compound, symmetry, theory, cell volume per atom [Å³ per atom], expt.
perovskite potassium vanadium trifluoride, -, DFT (r2SCAN), 14, volume 14.10 Å³/atom (diffraction)
CN, Pnnm, DFT (r2SCAN), 6, -
La2Rh4In3 intermetallic, Cmce, DFT (r2SCAN), 21, -
bismuth iron oxide Bi5Fe2O12, C2/m, r2SCAN+U, 14, -